DFT results

According to rev-vdW-DF2, Mo3S4SeTe in Cm has an electron effective mass of 0.64 electron masses.

According to MS-PBEl, In2Se5 in I4/m has an electron effective mass of 0.25 electron masses.

At the HISS level, BaPt2As in I-42d (1.5 GPa) shows a theoretical band gap of 0.00 eV.

According to N12, ordered In0.8Ga0.2P0.4Sb0.6 in R3m (biaxially strained by +2.4% in the (0001) plane) (remark: without LO-TO splitting) has a highest zone-center phonon of 307 cm⁻¹.

As measured, ZnSe (zinc blende, F-43m) at ambient pressure has a highest zone-centre phonon of 205 cm⁻¹ (powder, 300 K, Raman scattering). At the r2SCAN level, zinc-blende ZnSe in F-43m (at 1 GPa) (remark: without LO-TO splitting) shows a highest zone-center phonon of 210 cm⁻¹.

According to r2SCAN, Sr3PbO4 in Pm-3m has a volume of 17.3 Å³ per atom.

Measurements on Kr (solid) at ambient pressure find a band gap of 11.6 eV (between occupied and unoccupied single-particle bands). According to LDA, krypton in Pm-3n (1.5 GPa) has a theoretical band gap of 6.49 eV.

According to PET-OMAD-S+D3(BJ) (machine-learned potential), Cs2SnCl2I2 in I4/mmm has a bulk modulus of 18 GPa.

According to r2SCAN+SOC, MgPd2In3 in P6/mmm has a formation energy of -0.25 eV per atom.

At the r2SCAN level, Ga2AlN3 in I-4m2 (under biaxial strain of -2.25% in the (110) plane, other dimensions fixed) shows an energy relative to the unstrained cell of 17.01 meV/atom and a mean in-plane stress, positive in tension of -11.06 GPa.

According to r2SCAN, Pt6AuSb in Fm-3m has a lattice constant a of 8.028 Å, a density of 19.12 g/cm³ and a mean distance to the nearest neighbour of 2.838 Å.

At the N12 level, Ti6SeO5 in P-62m (biaxially strained by +2% in the (10-10) plane) shows a theoretical band gap of 0.00 eV.

At the PBEsol level, Sc3S2 in R-3m (under +4.5% shear between [11-20] and [0001]) shows a theoretical band gap of 0.00 eV.

According to HSE06, Rb2Ba2BiSb in P-4m2 has a theoretical band gap of 1.30 eV.

At the r2SCAN-L level, ordered Mg0.5Hg0.5Te in I-42d shows a volume of 34.7 Å³ per atom.

According to PBEsol, MgScPtRh in F-43m has a Drude plasma energy (mean over directions) of 4.727 eV, a resistivity times mean free path, ρλ (mean over directions) of 12.87 10⁻¹⁶ Ω m² and a Poisson's ratio (Hill average) of 0.373.

According to PBEsol, Rb2AuH5 in I4mm (biaxially strained by +2.4% in the (001) plane) has a theoretical band gap of 1.68 eV.

At the r2SCAN level, Hf2V3Co in R-3m (uniaxial strain ε = +2% along [11-20]) shows a mean transverse strain of -0.630 %.

At the PBEsol+SOC level, FeSnF6 in R-3 shows a magnetic moment of 0.50 μB per atom.

Measurements on VPt3 (Pm-3m) find a saturation moment per atom of 0.0253 μB (Cu3Au type, atomically ordered). According to optB86b-vdW+SOC, VPt3 in Pm-3m has a magnetic moment of 0.32 μB per atom.

At the TASK level, KLi5F6 in C2/m (remark: doubtful) shows a hole mass (harmonic mean over directions) of 3.124 m_e.

At the HSEsol level, Hf3Si in Pm-3m shows a mean Fermi velocity of 4.590 10⁵ m/s.

At the HISS+SOC level, TaWMoAs3 in R3 (at the lattice parameters of TaWMoP3) shows a density of states within about 0.2 eV of the Fermi level of 0.369 states/eV per atom.

As measured, MgAgSb (I-4c2) has a band gap of 0.16 eV (estimate from experiment). At the MN15-L level, MgAgSb in F-43m shows a theoretical band gap of 0.00 eV.

According to r2SCAN, ordered In0.25Al0.75Sb0.25As0.75 in Pm has a lowest optical phonon at the zone centre (negative if imaginary) of 51.36 cm⁻¹.

In the lab, unstrained SiC (cubic, F-43m) shows a smallest direct gap of 6.0 eV (300 K). At the r2SCAN level, 27R-silicon carbide in R3m (uniaxial strain ε = +1% along [0001]) shows a theoretical smallest direct gap of 3.605 eV.

According to r2SCAN, LaY2NC2 in P-3m1 (+2% biaxial strain in the (0001) plane, other dimensions held) (remark: without LO-TO splitting) has a highest zone-center phonon of 451 cm⁻¹.

At the r2SCAN level, ordered GaP0.2Sb0.8 in Imm2 shows a density of 5.347 g/cm³, a mean distance to the nearest neighbour of 2.540 Å, a lattice constant a of 4.251 Å, a lattice constant b of 21.21 Å, a lattice constant c of 5.969 Å and a mean distance from the Ga site to its 4 nearest neighbours of 2.599 Å.

At the PET-MAD-S 1.6 (machine-learned potential) level, Nb3C2 in P-3m1 shows a volume of 13.1 Å³ per atom.

At the PBEsol level, Ca2AsF in Pmmn shows a hole mass (harmonic mean over directions) of 0.303 m_e, a shear modulus (Hill average) of 31.22 GPa, a Young's modulus (Hill average) of 78.67 GPa, a Poisson's ratio (Hill average) of 0.260 and a longitudinal speed of sound in a polycrystal of 5.388 km/s.

According to PET-MAD-S 1.6+D3(BJ) (machine-learned potential), SbNbO4 in Cmc2_1 has a lowest optical phonon at the zone centre (negative if imaginary) of 53.90 cm⁻¹.

According to HISS, W8Hg in I4/mmm (uniaxial strain ε = +2.4% along [001]) has a volume of 16.3 Å³ per atom.